Computed values

When CaLaIn (P6_3/mmc) is calculated with r²SCAN, the B0 is 40 GPa. When CaYNi2Al4 (Amm2) is calculated with r²SCAN, the B0 is 81 GPa. When YTa2Fe9 (R-3m) is calculated with r²SCAN, the B0 is 165 GPa. We ran r²SCAN on V6GeSi (Pm-3) and found that its B0 is 201 GPa. When Ba2ScIrO6 (Fm-3m) is calculated with r²SCAN, the B0 is 164 GPa. When Ni2VGe (P2_1/m) is calculated with r²SCAN, the B0 is 159 GPa. When Sr2Al7Si (P-4m2) is calculated with r²SCAN, the B0 is 58 GPa. When Ca2Ni6P3 (P-62m) is calculated with r²SCAN, the B0 is 130 GPa. We ran r²SCAN on Ti4GeSb2 (I4/mcm) and found that its B0 is 90 GPa. When FeCo2SnN (P4/mmm) is calculated with r²SCAN, the B0 is 185 GPa. When SrGeO3 (P2_1/c) is calculated with r²SCAN, the B0 is 52 GPa. As measured, SrGeO3 (Pm-3m) has a bulk modulus of 194 GPa (powder X-ray diffraction in a diamond anvil cell). We ran r²SCAN on CuAgSn (F-43m) and found that its B0 is 88 GPa.